Formula & Space group & System & Functional & Volume per atom [A^3/atom] & experiment \\
\hline
tetragonal LaRh$_{2}$PtB & P4/mmm, No. 123 & - & r2SCAN meta-GGA & 15.9 & - \\
monoclinic Bi$_{2}$GaO$_{4}$F & C2/m, No. 12 & - & DFT (PBEsol) & 12.9 & - \\
AgAlO2 & P63/mmc & +1% biaxial strain in the (0001) plane & DFT (PBEsol) & 11.1 & unstrained AgAlO2 (P63/mmc): volume = 11.09 Å³/atom (diffraction) \\
orthorhombic CsAuCaTe$_{2}$ & Cmme, No. 67 & - & DFT-LDA & 35.7 & - \\
monoclinic ScIn$_{4}$GaN$_{6}$ & C2/m, No. 12 & - & DFT (PBEsol) & 11.8 & - \\
monoclinic ordered InAs$_{0.5}$P$_{0.5}$ & Cm, No. 8 & - & r2SCANh & 26.9 & - \\
Cu2Al2SeS3 & C2 & - & r2SCAN meta-GGA & 19.1 & - \\
MoPt & Pmma & - & EAM (force field) & 16.0 & - \\